At the PBEsol level, the (100) surface plane of Mg2CdZn2Te5 (space group I-4m2, no. 119) (4.4 Å slab) shows an E_vac − E_VBM of 5.51 eV. At the PBEsol level, SrIr2SnSb (space group P4/nmm, no. 129) shows an average DOS within approximately ±0.4 eV of the Fermi level of 0.574 states/eV per atom, a Hill shear modulus of 38.84 GPa, a Hill Young's modulus E_H of 105.4 GPa, an elastic modulus C11 of 153.5 GPa, an elastic modulus C12 of 94.30 GPa and an elastic modulus C13 of 105.5 GPa. At the r²SCAN level, a Sn atom occupying a Bi lattice site in Ca2BiSbO6 (space group R3, no. 146) (1/4 substitution) shows a substitutional energy of 0.14 eV. According to HLE16, Y4AlGa3O12 (space group P-1, no. 2) has a calculated band-gap energy of 5.03 eV. At the r²SCAN level, Hf substituting for Zr in ZrPdNiSn (space group F-43m) (1 in 8) shows a substitutional energy of 0.13 eV. According to PBEsol, Sr3LaPd4As4 (space group C2/m, no. 12) has a Hill shear modulus of 35.06 GPa, a Hill Young's modulus E_H of 91.66 GPa, a Γ-point frequency of the computational cell's topmost phonon branch of 230.4 cm^-1, a Poisson's ratio (Voigt–Reuss–Hill average) of 0.307, a longitudinal wave speed c_L in a polycrystal of 4.277 km/s and a transverse sound velocity v_t of the polycrystalline aggregate of 2.257 km/s. At the MGGAC level, YAgS2 (space group P3m1) shows a calculated maximum gap around the Fermi energy of 2.773 eV and a calculated energy of the lowest unoccupied state relative to the highest occupied state of 2.773 eV. According to r²SCAN, a neutral Mn vacancy in V3Mn (space group Pm-3n, no. 223) (simulation box of 32 atoms) has an average displacement of first-nearest-neighbor atoms away from the defect site of 0.043 Å and a greatest distance moved by any host atom of 0.060 Å. According to PET-OMat-S (machine-learned potential), IrPt2B2 (space group C2/m, no. 12) has a ΔE_f of -0.18 eV atom⁻¹. At the HISS level, the (001) surface plane of Sc2NO (space group C2/c, no. 15) (11.1 Å slab) shows an average DOS within approximately ±0.2 eV of the Fermi level of 0.281 states/eV per atom. According to HISS, a (110) slab of TiPt (around 8 Å in thickness) has a calculated band-gap energy of 0.00 eV. According to HSEsol, the (100) surface of Li2TlMnBr6 (space group P-1) (10.4 Å film) has a maximum local spin moment of 4.036 Bohr magnetons. According to r2SCAN+SOC, the (001) surface plane of SiSn (space group Fmmm, no. 69) (H-terminated 5.5 Å slab) has an E_vac − E_VBM of 5.00 eV. According to HSE06, Ag substituting for In (site 1 of 4) in RhIn5 (space group Pmma) (1 in 20) has a substitutional energy of 0.32 eV. According to GLLB-SC, a 2D sheet of Janus SnSSe (space group P3m1, no. 156) (layer count 2) has a calculated band-gap energy of 1.67 eV. In experiments on SnSSe (alloy, P-3m1), the band gap is 1.59 eV (nanostructure, diffuse reflectance). According to LDA, a neutral Cr vacancy (6-fold site) in MgCr5S8 (space group I-4m2, no. 119) (28-atom simulation cell, with respect to the elemental phases) (remark: doubtful: it includes the strain energy of another functional's geometry) has a ΔE_f of 2.63 eV. According to HSE06, a Bi atom occupying a Sn lattice site in Sr2CaSnTe4 (space group P2/m, no. 10) (1/4 substitution) has a substitutional energy of 1.45 eV. At the r²SCAN level, the (001) surface plane of Ni3P (space group Cmcm, no. 63) (9.9 Å slab) shows an average DOS within approximately ±0.2 eV of the Fermi level of 0.584 states/eV per atom. At the HISS level, the (10-10) surface plane of Y3PdIn2Al3 (space group P-62m, no. 189) (6.2 Å slab) shows a work function φ of 3.49 eV. At the PBEsol level, Mo substituting for Zr in ZrNbRu2 (space group P4/mmm) (1 in 8) shows a substitutional energy of 1.12 eV. At the AM05 level, Sb substituting for P (3-fold site) in BaP3 (space group C2/m) (1 in 24) (remark: doubtful: it includes the strain energy of another functional's geometry) shows a substitutional energy of 0.80 eV. According to r2SCAN+rVV10, Cu substituting for Mg in K2Mg2AsBi (space group P4mm) (1 in 8) (remark: doubtful) has a total magnetization of the cell of 0.331 Bohr magnetons and a maximum local spin moment of 0.036 Bohr magnetons. At the HISS+SOC level, the (11-20) surface plane of LiLuSTe (space group P3m1, no. 156) (8.2 Å slab) shows a calculated band-gap energy of 3.33 eV. At the DD-RSH-CAM level, rhombohedral ScF3 (space group R-3c, no. 167) shows a calculated maximum gap around the Fermi energy of 13.85 eV and a calculated energy of the lowest unoccupied state relative to the highest occupied state of 13.85 eV.